First-principles data

- ZrAs2O6F2 (P-3m1, trigonal), [0001] axis strained uniaxially by +2.4%: rev-vdW-DF2 volume 15.4 Å3/atom
- Ni3O (P6322): DFT (LDA) (remark: doubtful) volume 9.6 Å3/atom
- alpha-Pd3Nb, (001)-plane biaxial strain: -1.2%: DFT-r2SCAN volume 15.1 Å3/atom [experimental value: unstrained Pd3Nb (I4/mmm): volume 15.01 Å³/atom (diffraction)]
- Co5RuMoW (C2, monoclinic): DFT-PBEsol volume 11.6 Å3/atom
- AuSrAs (P-6m2, hexagonal): PET-MAD-S 1.6 (machine-learned potential) volume 24.8 Å3/atom
- CrCsSO6 (P312, trigonal): DFT-PBEsol volume 14.3 Å3/atom
- Pb2BaTe2Se (Immm, orthorhombic): PET-OMat-S (machine-learned potential) volume 36.3 Å3/atom
- Al3Cd4AgBa2 (P-4m2, tetragonal): optPBE-vdW volume 26.9 Å3/atom
- Zr4Pd5In (P4/mmm), -1% uniaxial strain along [110]: DFT-PBEsol volume 18.0 Å3/atom
- C (C2/m): MACE-MPA-0 (machine-learned potential) volume 6.1 Å3/atom [experimental value: C (Fd-3m): volume 5.67 Å³/atom (diffraction)]
- Ag2BaSiSe2Te2 (Fmm2, orthorhombic), [001] axis strained uniaxially by +2%: SOGGA volume 27.6 Å3/atom
- WY6O12 (R-3, rhombohedral), pressure: 8 GPa: DFT-r2SCAN volume 12.9 Å3/atom [experimental value: WY6O12 (R-3) at ambient pressure: volume 13.48 Å³/atom (diffraction)]
- gray As (R-3m, rhombohedral), [11-20] axis strained uniaxially by +1.5%: r2SCAN+D3(BJ) volume 21.7 Å3/atom [experimental value: unstrained As (R-3m): volume 21.33 Å³/atom (78 K, diffraction)]
- Ba4Zr3TiO12 (P4/mmm), at 8 GPa: DFT-PBEsol volume 13.5 Å3/atom
- GaAg2Au2 (P4/mbm, tetragonal): SG4 volume 17.9 Å3/atom
- ZnRu2Mn (Fm-3m, cubic): DFT-r2SCAN (remark: not the ground state; doubtful) volume 13.3 Å3/atom
- CaMgFeGa2 (P4/mmm): PET-OMat-S (machine-learned potential) (remark: not the ground state) volume 20.6 Å3/atom
- YC2 (C2/m, monoclinic): SG4 volume 12.8 Å3/atom [experimental value: YC2 (I4/mmm): volume 13.95 Å³/atom (diffraction)]
- NbS (P-6m2), +0.75% biaxial strain in the (0001) plane: PET-OMat-S (machine-learned potential) volume 16.0 Å3/atom [experimental value: unstrained NbS (P-6m2): volume 15.55 Å³/atom (diffraction)]
- orthorhombic Al6Mn: PET-OMAD-S (machine-learned potential) volume 15.0 Å3/atom
- W2Sc2BC2 (P1, triclinic), (001)-plane biaxial strain: -1.6%: DFT-HSE06 volume 12.9 Å3/atom
- Eu3Si6N4O9 (P3, trigonal): PBE+U volume 13.5 Å3/atom
- PtRh3Al4 (Im-3m): MACE-MPA-0 (machine-learned potential) volume 13.8 Å3/atom
- Ga2Pu (P6/mmm, hexagonal), (11-20)-plane biaxial strain: +0.75%: SevenNet-l3i5 (machine-learned potential) volume 20.8 Å3/atom